6H-SiC in P63mc (+1% biaxial strain in the (10-10) plane) was studied in DFT (PBEsol), where its static dielectric constant equals 11. In experiments on unstrained SiC (6H, P63mc), the static permittivity is 10 (300 K).
Within DFT (PBEsol), NaCaAt₃ in No. 194 is found to have a me* of 0.24 m_0.
Sn₂PtSe₆ in No. 162 (+1.5% biaxial strain parallel to (0001)) was studied in rev-vdW-DF2 (remark: without LO-TO splitting), where its highest optical phonon frequency at Γ equals 221 1/cm.
Ta₃VCr₈ in No. 115 was studied in PET-OMat-S (machine-learned potential), where its formation enthalpy equals -0.1 eV per atom.
In2GaSb3 in P3m1 was studied in PET-OMat-S (machine-learned potential) (remark: without LO-TO splitting), where its highest optical phonon frequency at Γ equals 191 1/cm.
Within PBEsol+D3, ZnIn₂SnO₆ in No. 146 ([0001] axis strained uniaxially by +2.4%) is found to have an E_strain of 3.767 meV/atom and an applied uniaxial stress (σ > 0 for tension) of 3.678 GPa.
Na₂LaBiS₄ in No. 10 was studied in DFT (PBEsol), where its Debye temperature (elastic) equals 268.7 K.
Within PET-OMat-S (machine-learned potential), CoAs₂ in No. 14 is found to have a κl,avg (300 K) of 18.96 W m-1 K-1 and an isotropic average of the lattice thermal conductivity tensor at 300 K in the absence of isotopic disorder of 18.96 W m-1 K-1. Experimentally, it has a thermal conductivity of 11.7 W/(m K) (polycrystal, 300 K, total thermal conductivity).
CaLaAg₂ in No. 225 was studied in DFT-LDA, where its volume per atom equals 24 Å^3/atom.
BaGeAs₂O₈ in No. 12 was studied in r2SCAN meta-GGA (remark: without LO-TO splitting), where its highest optical phonon frequency at Γ equals 934 1/cm.
Within DFT (PBEsol), MgCdZnO₃ in No. 156 (remark: without LO-TO splitting) is found to have a highest optical phonon frequency at Γ of 586 1/cm.
MgBe₃Se₄ in No. 186 was studied in DFT (PBEsol), where its me* equals 0.47 m_0.
Hf₃ZnCd₂Ga₆ in No. 12 was studied in r2SCAN meta-GGA, where its DOS within ~0.4 eV of EF equals 0.283 states/eV per atom, its maximum zone-centre vibrational frequency of the computational cell equals 204.0 1/cm and its ΔH_mix relative to HfZnGa₂ (P4/mmm) and HfCdGa₂ (P4/mmm) equals 8.272 meV/atom.
Sn₂Pt₂S₄Te₃Se in No. 8 was studied in HSE06+D3(BJ), where its calculated energy gap equals 0.9 eV.
Within DFT (PBEsol), TiVMoCo in F-43m is found to have a formation enthalpy of -0.2 eV per atom.
Within r²SCAN+rVV10, HfTaSi2C4 in P3m1 is found to have a volume per atom of 13 Å^3/atom.